Q: What does r²SCAN give for AlGaO3 (aluminum gallium oxide) (space group R3c)?
A: The lattice constant a is 4.873 Å and the lattice constant c is 13.19 Å.

Task: estimate the r2SCAN+D3(BJ) result for a Va_Mg⁰ center (site 1 of 2) in MgZn2O3 (magnesium zinc oxide) (space group R3) (24-atom supercell, elemental reference states) (remark: doubtful: it includes the strain energy of another functional's geometry).
Answer: formation energy 9.04 eV

Q: What does r2SCAN+D3(BJ) give for a Sb_Se center (site 2 of 3) in ordered WS0.5Se1.5 (space group P3m1) (1 of 12 replaced) (remark: doubtful)?
A: The net spin moment of the cell is 0.000 μB and the largest spin moment on one atom is 0.000 μB.

Task: estimate the PBE+D3 result for a Li_i⁰ center in Rh2O3(II)-type alumina (oxygen-rich, 40 atoms/cell) (remark: doubtful: it includes the strain energy of another functional's geometry).
Answer: formation energy 5.03 eV

Q: What does GGA-PBEsol give for a Va_In⁰ center in InAlCTe (space group R3m) (supercell size: 28 atoms)?
A: The net spin moment of the cell is 3 μB and the largest spin moment on one atom is 0.232 μB.

Q: What does PET-OMAD-S (machine-learned potential) give for a sheet of HfTaSSe3 (space group Cm) (1 layer) (remark: doubtful: it includes the strain energy of another functional's geometry)?
A: The formation energy is -1.10 eV/atom.

Task: estimate the GGA-PBEsol result for the (010) surface plane of W3Ge2Si4 (space group Fmm2) (6.9 Å slab).
Answer: density of states within about 0.2 eV of the Fermi level 0.689 states/eV per atom

Task: estimate the PET-OMat-S (machine-learned potential) result for NaSbSSe (space group R3m).
Answer: shear modulus (Hill average) 20.96 GPa, Young's modulus (Hill average) 53.11 GPa, elastic constant C11 77.03 GPa, elastic constant C12 25.13 GPa, elastic constant C13 22.98 GPa and elastic constant C33 51.79 GPa

Task: estimate the LDA result for RbNaF2 (space group P4/mmm) (remark: doubtful: it includes the strain energy of another functional's geometry).
Answer: formation energy -2.69 eV/atom

Q: What does r²SCAN give for a Va_Nb⁰ center in NbWSi4 (niobium tungsten silicide) (space group Cmmm) (supercell size: 36 atoms)?
A: The density of states within about 0.4 eV of the Fermi level is 0.277 states/eV per atom.

Task: estimate the PW91 result for the (110) surface plane of alpha′-CoFe (16.1 Å slab) (remark: doubtful: it includes the strain energy of another functional's geometry).
Answer: surface energy 2.25 J/m2

Q: What does PBE0@PBE give for the (010) surface of SiGe2N4 (space group P21/m) (7.6 Å film)?
A: The theoretical smallest direct gap is 2.928 eV.

Task: estimate the GGA-PBE result for the (11-20) surface plane of YScInN3 (yttrium scandium indium nitride) (space group P3m1) (10.1 Å slab).
Answer: surface energy 1.85 J/m2

Q: What does WC give for a neutral Ge-on-W antisite in WGeSi (space group I4mm) (27-atom cell) (remark: doubtful: the average over energy may be far from the value at the Fermi level itself, and can even change the other way)?
A: The density of states within about 0.4 eV of the Fermi level is 0.246 states/eV per atom.

Q: What does GGA-PBEsol give for CsFe2As2 (cesium iron arsenide) (space group I4/mmm)?
A: The density of states within about 0.4 eV of the Fermi level is 0.797 states/eV per atom, the spin polarisation near the Fermi level is -58.16 % and the largest spin moment on one atom is 0.871 μB.

Task: estimate the PBE0@PBE result for the (110) surface plane of B3 zinc oxide (9.8 Å slab).
Answer: theoretical smallest direct gap 3.425 eV
In the lab, bulk ZnO (zinc blende, F-43m) shows a band gap of 3.27 eV.

Task: estimate the bond-order (force field) result for ordered Cd0.8Zn0.2Te (space group Imm2).
Answer: volume 32.6 Å³/atom

Q: What does revTPSS give for a two-dimensional crystal of 3R-tungsten disulfide (space group R3m) (2-layer) (remark: doubtful)?
A: The ionization energy is 5.35 eV.
In the lab, WS2 (R3m) shows an ionisation energy of 5.74 eV (film, 1 layer).

Q: What does r2SCAN+D4 give for a two-dimensional crystal of β-gallium selenide (3-layer)?
A: The ionization energy is 5.57 eV.
In experiments on GaSe (phase not stated), the ionisation energy is 5.4 eV.

Q: What does GGA-PBEsol give for the (001) surface plane of CoNiSi2 (cobalt nickel silicide) (space group P21) (13.3 Å slab)?
A: The surface energy is 1.50 J/m2.

Q: What does PET-OMAD-S (machine-learned potential) give for a N_i⁰ center in cupric oxide (CuO) (space group P42/mmc) (copper-rich, 32 atoms/cell)?
A: The formation energy is 2.46 eV.

Task: estimate the LDA result for the (110) surface plane of cubic scandium nitride (6.3 Å slab) (remark: doubtful: it includes the strain energy of another functional's geometry).
Answer: surface energy 2.91 J/m2

Q: What does GGA-PBE give for the (11-20) surface of CsBiF6 (space group R-3) (4.1 Å film)?
A: The electron affinity is 6.19 eV.

Task: estimate the PBE+D4 result for the (11-20) surface plane of ordered Cs0.5Rb0.5H (space group R-3m) (4.3 Å slab).
Answer: electron affinity 0.81 eV

Q: What does PBE+D3(BJ) give for Br substituting for S (site 2 of 3) in Ga4SeS3 (space group P3m1) (1 in 12) (remark: doubtful)?
A: The lattice constant c is 15.62 Å.

Q: What does GGA-PBEsol give for a Va_Ga⁰ center (site 2 of 2) in InGaAlN3 (indium gallium aluminum nitride) (space group P3m1) (36-atom supercell, elemental reference states)?
A: The formation energy is 7.55 eV.

Q: What does PET-OMat-S+D3(BJ) (machine-learned potential) give for Sc4InN5 (space group I4/mmm)?
A: The bulk modulus is 196 GPa.

Task: estimate the GGA-PBEsol result for the (010) surface plane of ordered Hf0.5Ti0.5Si (space group Pmc21) (15.3 Å slab).
Answer: density of states within about 0.2 eV of the Fermi level 0.602 states/eV per atom

Q: What does LAK give for a C_i⁰ center in face-centered cubic iridium (supercell size: 27 atoms)?
A: The density of states within about 0.4 eV of the Fermi level is 0.863 states/eV per atom.

Task: estimate the HSEsol result for spinel MnRh2O4 (remark: not the ground state; doubtful: the step to a band edge, which was taken from another method's bands, may not hold here).
Answer: theoretical band gap 2.83 eV

Q: What does GGA-PBEsol give for an O_i⁰ center in t-zirconia (oxygen-rich, 24 atoms/cell)?
A: The formation energy is 1.54 eV.

Q: What does PBE+D3(BJ) give for Bi2Br3I3 (space group Cm)?
A: The hole mass (harmonic mean over directions) is 0.835 m_e.